DFT results

Within rigid-ion Morse (force field), zinc orthosilicate (space group I-42m) is found to have a mean atomic volume of 12.3 Å³ per atom. In the lab, Zn2SiO4 (R-3) shows a volume of 12.42 Å³/atom (diffraction).
Within HSE06 hybrid DFT, HfAu3S4 (space group P-43m) is found to have a mean atomic volume of 27.3 Å³ per atom.
Within PET-OMat-S (machine-learned potential), Pd5Ag3 (space group Cmmm) is found to have a mean atomic volume of 16.2 Å³ per atom.
B1 magnesium selenide was studied in PBEsol+D3, where its mean atomic volume equals 20.2 Å³ per atom.
Pd2AuZn3 (space group P4/mmm) (at 2.5 GPa) was studied in PET-MAD-S 1.6 (machine-learned potential), where its mean atomic volume equals 14.3 Å³ per atom.
Within SevenNet-l3i5 (machine-learned potential), V4SiTe8 (space group F-43m) is found to have a mean atomic volume of 26.5 Å³ per atom.
Y3Co2Pd (space group P4/mmm) was studied in r2SCAN meta-GGA, where its mean atomic volume equals 20.1 Å³ per atom.
Within SevenNet-l3i5 (machine-learned potential), Ga3PSb2 (space group P3m1) (at 2 GPa) is found to have a mean atomic volume of 25.1 Å³ per atom.